Computed values

1. stannite-type CuZn₂GaS₄, +1.5% uniaxial strain parallel to [001]: DFT (LDA) computed smallest direct gap 1.238 eV
2. hcp Ba [P6₃/mmc, No. 194]: DFT (PBEsol) volumetric mass density 3.909 g/cm3, nearest-neighbor distance averaged over all atoms 4.348 Å, lattice constant a 4.348 Å, lattice parameter c 7.127 Å, smallest separation between any barium atom and another atom 4.348 Å; vs experimental value: Ba (bcc, Im-3m): density = 3594 kg/m³
3. normal spinel Mg₂SnO₄ [Fd3̄m, No. 227]: DFT (PBE) GH 66.92 GPa, isotropic Young's modulus in the Voigt–Reuss–Hill (VRH) scheme 173.2 GPa, structural energy difference relative to the Imma form 26.71 meV atom⁻¹, ν_VRH 0.294, polycrystalline longitudinal sound velocity 6.974 km s⁻¹; vs experimental value: longitudinal speed of sound = 6.83 km/s (spinel, polycrystal)
4. Hf4ZrN5 [R-3m]: PET-OMAD-S (machine-learned potential) (remark: without LO-TO splitting) highest phonon wavenumber at q = 0 (without LO–TO splitting) 568 cm⁻¹
5. Zr₃Si₃N₈ [Pm, No. 6]: DFT (PBE) average volume per atom 13.6 A^3/atom
6. MoCrO₆ [Pm, No. 6]: LDA+U (remark: doubtful: it relaxed to a cell whose proportions differ from the given one's by over 8%) hole eff. mass (directional harmonic avg.) 2.670 m_e
7. KH₃F₄ [R3̄c, No. 167]: DFT (PBE) average volume per atom 13.0 A^3/atom; vs experimental value: volume = 11.86 Å³/atom (diffraction)
8. BaSrMg4P4 [P-3m1]: revPBE computed band gap 1.25 eV
9. Sn6SSe3Te2 [C2/m]: DFT (r2SCAN) lattice constant a 18.85 Å, cell length b 4.319 Å, lattice parameter c 8.641 Å, volumetric mass density 6.005 g/cm3, nearest-neighbor distance averaged over all atoms 2.991 Å, lattice parameter β (conventional cell) 103.6 °
10. TiSi₅N₈ [I4̄, No. 82]: GFN1-xTB (tight binding) electron effective mass 3.92 m_e
11. TaWC₂ [Pmm2, No. 25], +2% equibiaxial strain in (001): revPBE D(E) averaged from about 0.2 eV below to about 0.2 eV above EF 0.638 states/eV per atom, mean Fermi velocity ⟨vF⟩ 3.616 10⁵ m/s
12. Cd₃Sb₂ [Pn3̄m, No. 224]: DFT (PBEsol) GH 2.33 GPa, isotropic Young's modulus in the Voigt–Reuss–Hill (VRH) scheme 6.88 GPa, stiffness matrix element C11 44.78 GPa, stiffness matrix element C12 42.85 GPa, stiffness matrix element C44 4.15 GPa
13. YSc₂N₃ [Cmcm, No. 63]: DFT (r2SCAN) minimum optical phonon frequency ω_min at the Γ point (imaginary modes negative) 105.9 cm⁻¹
14. 2H-WSe₂, +3% (0001) biaxial strain, out-of-plane dimension fixed: PBE+D3(BJ) (remark: doubtful) total (electronic + ionic) dielectric constant 13.3; vs experimental value: unstrained WSe2 (P63/mmc): static permittivity = 9 (along c)
15. ordered Sn₀.₅Ge₀.₅Se₂ [I4̄, No. 82], -0.75% equibiaxial strain in (001): HSE06@PBE computed smallest direct gap 2.167 eV
16. MoSSe, 2D sheet, uniaxially strained in-plane by -0.75%, normal to a shortest lattice vector: HSE06@PBE (remark: doubtful) CBM depth below vacuum 3.89 eV
17. CrReO₆ [P4/mmm, No. 123], under 10 GPa: DFT (LDA) D(EF) 0.296 states/eV per atom
18. HfZr2CN2 [I4mm], +0.8% biaxial strain in the (001) plane: MACE-MPA-0 (machine-learned potential) average volume per atom 12.4 A^3/atom
19. ScN [P63/mmc]: DFT (PBEsol) E_f -1.74 eV/atom; vs experimental value: ScN (Fm-3m): formation enthalpy = -284.5 kJ/mol, or -1.474 eV/atom (single crystal, 298 K)
20. rock-salt YSb [Fm-3m]: DFT (LDA) D(E) averaged from about 0.2 eV below to about 0.2 eV above EF 0.147 states/eV per atom
21. GePN₃ [Amm2, No. 38]: PET-OMat-S (machine-learned potential) E_f -0.17 eV/atom
22. Mg₄PbSiO₈ [F4̄3m, No. 216], +1% equibiaxial strain in (111): MACE-MPA-0 (machine-learned potential) strain energy 1.969 meV atom⁻¹, half-trace of the in-plane stress tensor (compression negative) 2.784 GPa
23. ScBi₂AlO₆ [R3, No. 146]: BLYP (remark: doubtful) hole eff. mass (directional harmonic avg.) 1.937 m_e
24. V₄N [Pm3̄m, No. 221]: revTPSS computed band gap 0.00 eV
25. ordered Sn₀.₅Si₀.₅O₂ [Cmmm, No. 65]: MACE-MPA-0 (machine-learned potential) bulk elastic modulus 227 GPa
26. ordered Sn₀.₈₇₅Ge₀.₁₂₅ [P4̄3m, No. 215]: DFT (PBE) bulk elastic modulus 39 GPa
27. CsAgF₃ perovskite [I4/mcm, No. 140], +2.25% uniaxial strain parallel to [110]: DFT (PBE) average Poisson strain -1.018 %
28. V4CN3 [Pm-3m], -1.2% uniaxial strain along [001]: PET-OMat-S (machine-learned potential) strain energy 2.241 meV atom⁻¹, uniaxial stress σ (positive in tension) -6.767 GPa
29. Sn3Si5 [P-43m]: DFT (PBEsol) minimum optical phonon frequency ω_min at the Γ point (imaginary modes negative) 64.65 cm⁻¹
30. Pd2Pt3Ni3 [Pmmm]: EAM (force field) GH 60.96 GPa, isotropic Young's modulus in the Voigt–Reuss–Hill (VRH) scheme 167.3 GPa
31. PbHgZn₆S₈ [P3m1, No. 156]: PBE+D3(BJ) computed band gap 0.00 eV
32. LuSbO3 [R-3]: LDA (VWN) computed band gap 2.94 eV